| Compound | Symmetry | experiment | Method | Result |
|---|---|---|---|---|
| cubic boron monoarsenide | - | shear modulus = 128 GPa (zinc blende, single crystal, from measured elastic constants), Young's modulus = 388 GPa (cubic, single crystal) | rev-vdW-DF2 | Voigt–Reuss–Hill shear modulus 122.8 GPa; E_Hill 282.2 GPa |
| trigonal Li2FeP2Te6 | P312, #149 | - | PET-OMat-S (machine-learned potential) | Voigt–Reuss–Hill shear modulus 12.44 GPa; E_Hill 31.70 GPa; elastic tensor component C11 65.93 GPa; elastic tensor component C12 19.55 GPa; elastic tensor component C13 6.69 GPa; elastic tensor component C33 31.38 GPa |
| trigonal Ge3SSeTe | P3m1, #156 | - | PET-OMat-S (machine-learned potential) | Voigt–Reuss–Hill shear modulus 18.96 GPa; E_Hill 48.00 GPa; elastic tensor component C11 78.19 GPa; elastic tensor component C12 24.61 GPa; elastic tensor component C13 25.21 GPa; elastic tensor component C33 32.04 GPa |
| rhombohedral Nb8C5 | R-3m, #166 | - | SevenNet-l3i5 (machine-learned potential) | Voigt–Reuss–Hill shear modulus 85.48 GPa; E_Hill 222.6 GPa; elastic tensor component C11 303.6 GPa; elastic tensor component C12 112.0 GPa; elastic tensor component C13 135.1 GPa; elastic tensor component C33 319.3 GPa |